{"formula": "monoclinic Cu4GeS4", "sg": "#14", "xc": "r2SCAN+rVV10", "average volume per atom [Å3/atom]": 17.1}
{"formula": "orthorhombic FO2Ta", "sg": "#51", "experiment": "FO2Ta (alloy, Pm-3m): static permittivity 60 (film, impedance analyser)", "xc": "HSE06 hybrid DFT", "static εr": 32.8}
{"formula": "cubic CaHg2Mg", "sg": "#225", "xc": "DFT (PBEsol)", "smallest principal value of the phonon-limited resistivity tensor at 300 K [micro-ohm cm]": 11.21, "ρ_max/ρ_min over crystal directions": 1.00, "ρ(300 K) for 8 nm × 8 nm wire [micro-ohm cm]": 19.7}
{"formula": "monoclinic Ag5Ba2S6Y", "sg": "#12", "xc": "r2SCAN meta-GGA", "average S 2p3/2 screening shift [eV]": 0.48}
{"formula": "tetragonal AlLiSe2", "sg": "#122", "xc": "r2SCAN meta-GGA", "magnetic moment [Bohr magnetons per atom]": 0.00}
{"formula": "SrZn2Si2", "sg": "I4/mmm", "xc": "r2SCAN meta-GGA", "magnetic moment [Bohr magnetons per atom]": 0.00}
{"formula": "cubic P8ZnZr7", "sg": "#225", "xc": "r2SCAN meta-GGA", "average volume per atom [Å3/atom]": 18.5}
{"formula": "hexagonal Al2BaMg3", "sg": "#191", "xc": "DFT (PBEsol)", "average volume per atom [Å3/atom]": 25.6}
{"formula": "BaPdBi", "sg": "P63/mmc", "xc": "r2SCAN meta-GGA", "smallest principal value of the phonon-limited resistivity tensor at 300 K [micro-ohm cm]": 31.75, "ρ_max/ρ_min over crystal directions": 26.85, "electrical resistivity due to phonon scattering at 77 K, calculated with Ziman's formula and the r2SCAN functional [micro-ohm cm]": 10.95, "r2SCAN phonon-limited TCR at 300 K [% per K]": 0.34, "Drude mean free time of electrons at 300 K from the r2SCAN functional [fs]": 6.8, "plasma energy ħω_p (r2SCAN) [eV]": 3.93}
{"formula": "cubic AsCa3H3", "sg": "#221", "xc": "r2SCAN meta-GGA", "formation energy [eV atom⁻¹]": -0.65}
{"formula": "Tl2SrF4", "sg": "P-3m1", "xc": "r2SCAN meta-GGA", "formation energy [eV atom⁻¹]": -2.87}
{"formula": "PbF2", "sg": "P-62m", "experiment": "PbF2 (Fm-3m): band gap 5.84 eV (298 K, reflectance)", "xc": "HSE06 hybrid DFT", "calculated direct band gap [eV]": 4.45}
{"formula": "NaGaS2", "sg": "I4/mcm", "xc": "r2SCAN meta-GGA", "formation energy [eV atom⁻¹]": -1.06}
{"formula": "NaCuH3", "sg": "Pm-3m", "xc": "r2SCAN meta-GGA", "pressure coefficient dν/dP of the highest optical mode at Γ [cm⁻¹ per GPa]": 31.05, "mode Grüneisen parameter of the highest-frequency zone-center phonon": 1.71, "minimum Grüneisen parameter of zone-center modes above 50 cm⁻¹": 0.31, "B (hydrostatic compression) [GPa]": 74, "highest Γ-point phonon frequency without LO–TO splitting [cm^-1]": 1341}
{"formula": "orthorhombic BrClGe", "sg": "#31", "xc": "optB86b-vdW", "formation energy [eV atom⁻¹]": -0.75}
{"formula": "LiNi6Si4", "sg": "P-6m2", "xc": "r2SCAN meta-GGA", "D_calc [g/cm^3]": 5.99, "energy relative to the most stable decomposition products [meV atom⁻¹]": 3, "cohesive energy [eV atom⁻¹]": 4.87, "total density of states (TDOS) at EF [per eV per atom]": 0.31}
{"formula": "monoclinic B6Ca2O11", "sg": "#14", "case": "element: Ca", "xc": "a learned potential, harmonic, on a structure that the potential relaxed and DFT didn't", "MLIP-predicted lowest ω_opt(Γ) (< 0 if imaginary) [cm^-1]": 89, "MLIP highest zone-center phonon frequency without the non-analytical correction [cm^-1]": 1478, "minimum phonon frequency over cell-doubling q-points with a machine-learned interatomic potential (negative values denote imaginary frequencies) [cm^-1]": 62, "most negative phonon frequency (MLIP, 0 if no imaginary modes) [cm^-1]": 0, "upper limit of the phonon spectrum predicted by an ML potential [cm^-1]": 1503, "average phonon frequency from a machine-learning interatomic potential [cm^-1]": 649}
{"formula": "tetragonal Al2LiY", "sg": "#123", "xc": "r2SCAN meta-GGA", "formation energy [eV atom⁻¹]": -0.27}
{"formula": "Hg3Ta2O2F8", "sg": "P1", "case": "gap: HSE06, wavelength: 589, thickness: 500", "xc": "r2SCAN with spin-orbit coupling, by independent particles and with the shift to HSE06's gap", "polarization-dependent absorption edge shift including spin-orbit effects [eV]": 1.71, "linear absorption coefficient at a wavelength of 589 nm including spin-orbit effects [per μm]": 0.00, "upper limit of solar power conversion efficiency (PCE) for a 500 nm film with SOC included [%]": 16.9, "ε∞ (IPA+SOC)": 4.51}
{"formula": "monoclinic AgCdSe2Tl", "sg": "#10", "xc": "r2SCAN+rVV10", "average volume per atom [Å3/atom]": 26.4}
{"formula": "tetragonal AgGeInS4", "sg": "#82", "xc": "r2SCAN meta-GGA", "D_calc [g/cm^3]": 4.28, "energy relative to the most stable decomposition products [meV atom⁻¹]": -2, "cohesive energy [eV atom⁻¹]": 3.50}
{"formula": "CdSb2Br2", "sg": "R-3m", "xc": "rev-vdW-DF2", "formation energy [eV atom⁻¹]": -0.47}
{"formula": "orthorhombic B4MoSc", "sg": "#55", "xc": "a learned potential, at 300 K with vibrations, on a structure that the potential relaxed and DFT didn't", "V(300 K) from an ML potential including phonons [Å3/atom]": 9.85}
{"formula": "Mg2NF", "sg": "I41/amd", "experiment": "density 3.07 g/cm³ (tetragonal, X-ray density, powder X-ray diffraction)", "xc": "HSE06 hybrid DFT", "calculated direct band gap [eV]": 3.68, "D_calc [g/cm^3]": 3.10, "energy relative to the most stable decomposition products [meV atom⁻¹]": 6}